Formula & Space group & System & Method & Volume [Å³ per atom] & experiment \\
\hline
TiAu₄ & I4/m & - & hybrid DFT (HSE06) & 16.9 & - \\
BiIn2SbTe6 & Cm & - & HSE06+D3(BJ) & 30.4 & - \\
Rh3PtAl4 & Pmmm & - & DFT (r2SCAN) & 13.5 & - \\
Ba2La4SO7 & R3m & - & BLYP & 22.7 & - \\
chalcopyrite magnesium silicon arsenide & - & - & DFT (LDA) & 22.7 & - \\
cubic rhenium trioxide & Pm-3m & - & DFT-PBEsol & 13.2 & volume 13.02 Å³/atom (diffraction) \\
Mg₂AuAg & Fm-3m & - & vdW-DF2 & 19.4 & - \\
cobalt digermanide & Cmce & biaxial ε∥ = +1.5%, (100) plane & DFT (LDA) & 13.9 & - \\
InGa₂As₃ & I-4m2 & - & DFT (r2SCAN) & 24.6 & - \\
Ti₂AlO & P6₃/mmc & - & MACE-MPA-0 (machine-learned potential) & 12.9 & - \\
Sr₂CAs₂ClBr & Cm & under uniaxial strain of -1% in the [010] direction & hybrid DFT (HSE06) & 29.8 & - \\
CaRhNiSi₂ & I-4m2 & - & DFT-PBEsol & 15.6 & - \\
AlCo₂Ga & Fm-3m & - & HISS & 11.0 & - \\
Sc2Ni2Te & P-6m2 & - & DFT-PBEsol & 18.8 & - \\
BaMgO₂ & P3₁21 & - & r2SCAN+D3(BJ)-ATM & 16.8 & - \\
BaSi6N8O & Imm2 & - & r2SCAN+rVV10+SOC & 11.9 & - \\